Task: estimate the DFT-PBE result for ordered Hf0.75Zr0.25O2 in I-42m, #121 (+1.5% isotropic strain within the (100) plane).
Answer: c lattice constant 10.66 angstrom, crystal density 8.954 g/cc, mean nearest-neighbour distance 2.075 angstrom, shortest Zr–neighbor distance in the first coordination shell 2.077 angstrom, maximum distance from Zr to its first-shell neighbors 2.077 angstrom and strain along the (100) plane normal -0.590 %

Task: estimate the MACE-MPA-0 (machine-learned potential) result for Ni3Ru3MoTi in P4mm, #99.
Answer: Hill-averaged shear modulus GH 91.09 GPa, VRH-averaged elastic modulus E 239.7 GPa, C11 303.2 GPa, C12 163.8 GPa, C13 184.2 GPa and C33 282.1 GPa

Task: estimate the DFT (LDA) result for Al4AsSb3 in P-4m2.
Answer: CBM effective mass 0.09 m_0

Task: estimate the DFT-PBEsol result for Ru2NbZrSi2 in Pm, #6 (under an applied pressure of 4 GPa).
Answer: density of states within about 0.4 eV of the Fermi energy 0.615 states/eV per atom

Q: What does DFT (LDA) give for MnP-type VAs (+3% isotropic strain within the (010) plane)?
A: The density of states within about 0.2 eV of the Fermi energy is 0.645 states/eV per atom.

Task: estimate the DFT-PBEsol result for B2 NiSi.
Answer: B0 193 GPa
Experimentally, NiSi (Pnma) has a bulk modulus of 165 GPa (powder, 300 K, synchrotron X-ray diffraction in a diamond anvil cell).

Q: What does DFT (LDA) give for ordered W0.75Mo0.25O3 in I4mm, #107 (remark: doubtful: it includes the strain energy of another functional's geometry)?
A: The E_f is -2.46 eV atom⁻¹.

Q: What does PET-OMat-S+D3(BJ) (machine-learned potential) give for Ga3In2P4As in Imm2, #44 (remark: without LO-TO splitting)?
A: The top zone-centre optical mode is 360 cm^-1.

Task: estimate the DFT-PBEsol result for YLaMgO4 in I4mm, #107 (under an applied pressure of 6 GPa).
Answer: CBM effective mass 0.52 m_0

Task: estimate the DFT-PBEsol result for a freestanding sheet of VSe2 (uniaxial strain of +1.5% parallel to the shortest primitive vector).
Answer: density of states within about 0.2 eV of the Fermi energy 0.519 states/eV per atom, spin polarization P close to the Fermi level -9.07 %, maximum site-projected spin moment 0.695 μB, strain energy per atom 1.271 meV/atom and uniaxial stress as force per unit width (positive for tension) 1.078 N/m

Q: What does PBE+U give for VNa5F9 in Pmc21, #26?
A: The E_f is -3.02 eV atom⁻¹.

Q: What does DFT (LDA) give for AlCu2Ir in R3m, #160?
A: The density of states within about 0.2 eV of the Fermi energy is 0.444 states/eV per atom.

Q: What does DFT-PBEsol give for NiLa2SiO6 in P4/mmm, #123 (remark: not the ground state)?
A: The lattice parameter along the a axis is 3.736 angstrom, the c lattice constant is 7.707 angstrom, the crystal density is 7.108 g/cc, the mean nearest-neighbour distance is 1.969 angstrom, the shortest Ni–neighbor distance in the first coordination shell is 1.868 angstrom and the maximum distance from Ni to its first-shell neighbors is 1.868 angstrom.

Q: What does MACE-MPA-0 (machine-learned potential) give for AlB2 in P6/mmm, #191 (-4.5% isotropic strain within the (0001) plane)?
A: The strain energy per atom is 65.54 meV/atom and the average of the two in-plane principal stresses (tension taken as positive) is -30.76 GPa.

Q: What does DFT (LDA) give for Ag in I4/mmm?
A: The volume per atom is 16.2 A^3/atom.
Experimentally, Ag (Fm-3m) has a volume of 17.05 Å³/atom (293 K, diffraction).

Task: estimate the DFT-PBEsol result for TaYO4 in P21, #4.
Answer: lattice parameter along the a axis 5.134 angstrom, b lattice parameter 5.180 angstrom, c lattice constant 5.338 angstrom, crystal density 7.880 g/cc, mean nearest-neighbour distance 2.036 angstrom and cell angle beta (conventional cell) 97.61 °
As measured, TaYO4 (phase not stated) has a density of 7.5 g/cm³ (Nb-activated phosphor).